Computed values

GFN1-xTB (tight binding) run on Mo2S3Se in P3m1, +1% uniaxial strain along [11-20] (remark: doubtful: it relaxed to a cell whose proportions differ from the given one's by over 8%) finished: calculated band gap = 0.70 eV [expt.: Mo2S3Se (alloy, P63/mmc): optical gap = 1.79 eV (1 layer, photoluminescence)]
PET-OMat-S (machine-learned potential) run on MoWS4, atomically thin sheet, biaxially strained in plane by +1% finished: energy relative to the unstrained cell = 2.764 meV/atom, mean in-plane stress, positive in tension = 1.498 N/m
PBE run on BiPb in Fm-3m, No. 225 finished: lattice constant a = 6.535 Å, density = 9.903 g/cm³, mean distance to the nearest neighbour = 3.268 Å
PBE run on beta-gallium nitride, ε_biax = +2.4% in the (110) plane, all other strains zero (remark: without LO-TO splitting) finished: highest zone-center phonon = 494 cm-1 [expt.: unstrained GaN (F-43m): highest zone-centre phonon = 552 cm⁻¹]